Crystal	Space group	Case	Theory	Remark	Result	lab value
MnIrCoPb	F-43m	on the lattice of MnIrCoGe	MS0	-	total magnetic moment per atom 1.25 μB per atom	-
trigonal GaInP2	P3m1	-3% biaxial strain in the (0001) plane	r2SCAN	-	calculated lowest direct band-gap energy E_dir 1.191 eV	unstrained GaInP2 (alloy, F-43m): band gap = 1.9 eV (295 K)
trigonal Sn4HfSe10	P-3m1	-	r2SCAN+rVV10	-	lattice parameter along the a axis 3.812 angstrom; c-axis lattice parameter 31.22 angstrom; density 6.099 g/cc; average nearest-neighbor distance ⟨d_NN⟩ 2.705 angstrom	-
triclinic C7H8O2Te	P-1	-	OFR2	-	effective mass of electrons 2.69 m₀	-
black orthorhombic PbCsI3	-	-	HSE06	-	longest Cs bond length in the first coordination shell 4.432 angstrom	-
tetragonal HgI	I4/mmm	at 1 GPa	DD-RSH-CAM	-	calculated energy band gap 2.15 eV	HgI (I4/mmm): band gap = 2.37 eV (at 300 K, by optical absorption, on a single crystal)
hexagonal WO3	P6/mmm	+2% biaxial strain in the (11-20) plane, other dimensions held	DD-RSH-CAM	-	calculated energy band gap 1.80 eV	WO3 (hexagonal, P6/mmm): band gap = 2.74 eV (nanostructure, UV-vis diffuse reflectance)
monoclinic Cr2Y2C3	C2/m	-2% biaxial strain in the (001) plane	MS-B86bl	-	D(E) averaged from about 0.2 eV below to about 0.2 eV above E_F 0.549 states/eV per atom; strain energy 8.897 meV atom⁻¹; average in-plane stress (tensile positive) -5.425 GPa	-
CrMn2Cu	Fm-3m	-	PBEsol	doubtful	D(E) averaged from about 0.2 eV below to about 0.2 eV above E_F 0.587 states/eV per atom; average electron speed at the Fermi level 2.042 10⁵ m/s; spin polarisation near the Fermi level -50.22 %; highest spin moment of any atom 2.168 μ_B	-
trigonal Ta3NaRb2S9	P-3m1	-	PBEsol	-	atomic volume 22.3 Å^3/atom	-
InAl4BAs6	Cm	on the lattice of InAl4BP6	HSE06	-	calculated energy band gap 1.03 eV	-
tetragonal Al8Ga4AuPtLa2	I4/mmm	-	PET-OMat-S (machine-learned potential)	-	bulk elastic modulus 85 GPa	-
hexagonal Lu2TeS	P63/mmc	-	r2SCAN	-	bulk elastic modulus 87 GPa	-
rhombohedral Ni3Te4	R-3m	at 20 GPa	WC	-	D(E) averaged from about 0.2 eV below to about 0.2 eV above E_F 0.620 states/eV per atom	-
tetragonal Zn2Os2LaC	P4/mmm	-	PET-OMAD-S (machine-learned potential)	-	atomic volume 15.6 Å^3/atom	-
monoclinic WNbGe2Si2	C2/m	-0.8% biaxial strain in the (001) plane	PET-MAD-S 1.6 (machine-learned potential)	-	atomic volume 14.6 Å^3/atom	-